Calculated properties

compound & symmetry & system & functional & remark & result & experimental value \\
\hline
tetragonal TaTiC2 & I4_1/amd, tetragonal & - & r2SCAN & - & shear modulus 225 GPa; elastic modulus (E) 542 GPa & - \\
Hf2Ta2O9 & P2/m & temperature: 300, grain: 20 & HSE06 & - & c-axis lattice thermal conductivity at 300 K from the Boltzmann transport equation with HSE06 5.67 W m⁻¹ K⁻¹ & - \\
monoclinic Ca4LiNaSb2O2 & P2/m, monoclinic & - & r2SCAN+rVV10 & - & theoretical density 3.79 g cm⁻³; energy relative to competing phases 49 meV/atom; cohesion energy 4.18 eV atom⁻¹ & - \\
Cs4Al2O4(O2) & C2/m & - & r2SCAN0 & - & atomic volume 21.4 Å^3/atom & - \\
MgPt3O6 & C2/m & - & HSE06 & - & formation energy from the elements -0.78 eV atom⁻¹ & - \\
Ag2Ni3Mn3FePt(AsO4)2(PO4)4 & C2 & temperature: 300 & r2SCAN+U & without scattering by spins & r2SCAN+U Boltzmann-transport lattice thermal conductivity κl along the highest-κ direction at 300 K 1.37 W m⁻¹ K⁻¹; orientation-averaged κph at 300 K with all elements monoisotopic (Boltzmann transport, r2SCAN with a Hubbard U correction) 1.24 W m⁻¹ K⁻¹; κph,a (300 K, r2SCAN+U BTE) 1.36 W m⁻¹ K⁻¹; r2SCAN+U phonon thermal conductivity in the b direction at 300 K from the Boltzmann transport equation 1.09 W m⁻¹ K⁻¹; κph ∥ c (300 K, BTE, r2SCAN with Hubbard U) 1.26 W m⁻¹ K⁻¹ & - \\
shandite-type SnInCo3S2 & - & temperature: 300 & Boltzmann equation in PET-MAD, on a structure that the potential relaxed and DFT didn't & - & off-diagonal share of the lattice thermal conductivity at 300 K in an MLIP-based BTE calculation 3.72 %; Γ_4ph/Γ_total of heat-carrying modes (300 K, BTE, ML potential) 13.3 %; Λ at κ_cum/κL = 0.5 (MLP-based phonon BTE, 300 K) 10.3 nm; MLIP lattice thermal conductivity in the a direction at 300 K from the phonon BTE 4.51 W m⁻¹ K⁻¹; MLIP-based phonon thermal conductivity in the b direction at 300 K from Boltzmann transport theory 4.51 W m⁻¹ K⁻¹; lattice thermal conductivity κL in the c direction at 300 K from the phonon BTE with a machine learning interatomic potential 2.66 W m⁻¹ K⁻¹ & - \\
Sc8Bi7Se & Fm-3m & - & r2SCAN & - & bulk resistivity at room temperature 28.0 μΩ-cm & - \\
orthorhombic elemental silicon & Imma, orthorhombic & - & r2SCAN & - & K0 92 GPa & Si (diamond, Fd-3m): bulk modulus 97.88 GPa \\
tetragonal BeNb5Si2 & I4/mcm, tetragonal & - & r2SCAN & - & frequency shift per unit pressure of the highest Gamma-point phonon 3.24 cm⁻¹ per GPa; Grüneisen constant of the highest-wavenumber vibration at the Brillouin zone centre 1.28; pressure slope dν/dP of the highest-wavenumber Raman band 3.24 cm⁻¹ per GPa; smallest zone-centre mode Grüneisen parameter γi (ω > 50 cm⁻¹) 0.57; bulk modulus from hydrostatic compression 187 GPa; highest zone-centre vibrational wavenumber excluding the longitudinal-optical (LO) shift 475 1/cm & - \\
TlLaTeSe & F-43m & - & r2SCAN & - & magnetic moment 0.00 μ_B/atom & - \\
trigonal TiMn2O6 & P-31m, trigonal & - & r2SCAN+U & - & largest atomic magnetic moment 2.53 Bohr magnetons; magnetisation μ0M 0.00 T; lowest energy among non-FM spin configurations, referenced to FM -6 meV per magnetic atom & - \\
monoclinic HgCuO2 & P2_1/c, monoclinic & - & r2SCAN+U & - & K0 77 GPa & - \\
Cu6As4S9 & P21 & - & r2SCAN+rVV10 & - & K0 69 GPa & - \\
monoclinic Ca3As2O6 & P2_1/c, monoclinic & - & G₀W₀@r2SCAN (with r2SCAN's spin-orbit coupling added) & - & theoretical spin-orbit-corrected G0W0 minimum direct gap 5.66 eV; smallest vertical gap minus band gap by single-shot GW including spin-orbit effects 0.00 eV & - \\
tetragonal NiLa2N2 & I4/mmm, tetragonal & - & r2SCAN & - & mean linear thermal expansion coefficient at 300 K within the full quasi-harmonic approximation (r2SCAN) 8.6 ppm/°C; absolute ratio of negative- to positive-Grüneisen mode contributions to thermal expansion at 300 K, calculated with r²SCAN 1 %; r2SCAN mismatch in average coefficient of linear thermal expansion over 300–1000 K against a target of 8 × 10⁻⁶/K 1.1 ppm/°C & - \\
trigonal Ti4N3Cl2 & P-3m1, trigonal & spin-orbit: if heavy & r2SCAN with the coupling to phonons & - & Sommerfeld coefficient γ (r2SCAN, SOC-corrected where applicable) 12.96 mJ/(mol K²) & - \\
monoclinic CdAs4 & P2_1/c, monoclinic & - & r2SCAN+rVV10 & - & atomic volume 24.1 Å^3/atom & - \\
Be3Zr2O7 & P-421m & - & r2SCAN & - & formation energy from the elements -3.25 eV atom⁻¹ & - \\
monoclinic CuGe2P3 & Cc, monoclinic & - & r2SCAN+rVV10 & - & K0 93 GPa & CuGe2P3 (alloy, F-43m): bulk modulus 86.7 GPa \\
tetragonal NbCrMnO6 & P4_2nm, tetragonal & - & HSE06 & - & theoretical energy band gap 2.47 eV & - \\
wulfenite (lead molybdenum oxide) & I4_1/a, tetragonal & - & r2SCAN with the gap of HSE06, with independent particles & - & highest principal refractive index n_max (450 nm) 2.49 & - \\
monoclinic YSbO4 & C2/c, monoclinic & - & r2SCAN & - & atomic volume 12.4 Å^3/atom & - \\
rhombohedral Mo3Te3I & R-3, rhombohedral & - & r2SCAN & - & RMS Fermi velocity vF,rms 1.88 10⁵ m/s; plasma frequency along the a axis 1.11 eV; plasma frequency for light polarized along b 1.11 eV; c-axis plasma frequency 1.28 eV & - \\
triclinic W2LiO4IBr4 & P-1, triclinic & - & r2SCAN+rVV10 & - & theoretical smallest valence-to-conduction band separation at the same k-point 0.35 eV & - \\
Li2PdH4 & I4/mmm & - & PBEsol & - & shear modulus 38 GPa; elastic modulus (E) 95 GPa & - \\
monoclinic VKO2 & C2/m, monoclinic & temperature: 300 & HSE06 & without scattering by spins & κph at 300 K along the most thermally conductive direction, from the BTE at the HSE06 level 9.96 W m⁻¹ K⁻¹; mean lattice contribution to the thermal conductivity at 300 K with all elements monoisotopic (Boltzmann equation, HSE06) 8.61 W m⁻¹ K⁻¹; lattice thermal conductivity along the a axis at 300 K from the Boltzmann transport equation with HSE06 8.95 W m⁻¹ K⁻¹; BTE-calculated LTC along the b axis at 300 K using HSE06 9.96 W m⁻¹ K⁻¹; c-axis lattice thermal conductivity at 300 K from the Boltzmann transport equation with HSE06 6.96 W m⁻¹ K⁻¹ & - \\
TbAu3In2 & P63/mmc & - & PBEsol & - & shear modulus 32 GPa; elastic modulus (E) 86 GPa & - \\
tetragonal TiBeCu2Se4 & P-42m, tetragonal & - & r2SCAN & - & theoretical energy band gap 1.36 eV & - \\
rhombohedral Ti8Hg6PbSrO24 & R-3, rhombohedral & - & r2SCAN & - & atomic volume 11.7 Å^3/atom & - \\
monoclinic AlNa5KAs3 & C2/m, monoclinic & - & r2SCAN & - & theoretical density 2.70 g cm⁻³; energy relative to competing phases 98 meV/atom; cohesion energy 2.38 eV atom⁻¹ & - \\
CaAs2O6 & P-31m & (10-11) surface & r2SCAN & - & ionization energy 7.39 eV & - \\